Calculated properties

formula & symmetry & case & measured & method & remark & result \\
\hline
YPSe3S & P-1 & (010) surface, ending in half a plane of S over Y & - & r²SCAN+rVV10 & - & filled surface-state position with respect to the VB maximum 0.10 eV; isotropic surface stress f (tensile positive) -0.2 N/m \\
InSbO4 & P21/c & W on Sb's site & - & DD-RSH-CAM & - & charge-state transition level (1+/0) referenced to the VBM 4.00 eV; charge-state transition level (1+/0) under the CBM 0.02 eV \\
CuRbO(101) & I4/mmm, #139 & terminated by a half-occupied layer of Rb over O & - & r2SCAN & - & E_surf 0.38 J/m^2 \\
rhombohedral TiBaO3 & - & dysprosium substituting for barium (Dy_Ba), in the growth that favours it most & - & r²SCAN with HSE06 band edges & further charges may be stable & formation energy E_f of the defect with charge +1 for a Fermi level at the top of the valence band -2.91 eV \\
Y6WO12 & R-3 & interstitial O & - & HSE06 & - & charge-state transition level (2+/1+) referenced to the VBM 0.73 eV; charge-state transition level (2+/1+) under the CBM 3.81 eV; charge-state transition level (1+/0) referenced to the VBM 1.01 eV; charge-state transition level (1+/0) under the CBM 3.53 eV; charge-state transition level (0/2-) referenced to the VBM 1.94 eV; charge-state transition level (0/2-) under the CBM 2.59 eV \\
ceria (CeO2) & - & (331)-oriented surface, terminated by O over Ce, from the bulk band edges & CeO2 (Fm-3m): ionisation energy 7.6 eV (film, (100) face, photoelectron spectroscopy) & r2SCAN & - & valence band maximum below the vacuum level 5.91 eV \\
Mo2Dy2O7(100) & I41/a, #88 & terminated by a half-occupied layer of O over a half-occupied layer of DyMo, a half-occupied layer of O and DyMoO3, from the bulk band edges & - & r²SCAN+U & 4f levels left out & EA 3.38 eV \\
MnRb2Te2(110) & Ibam, #72 & terminated by Rb over Te & - & r²SCAN+rVV10 & - & E_surf 0.26 J/m^2 \\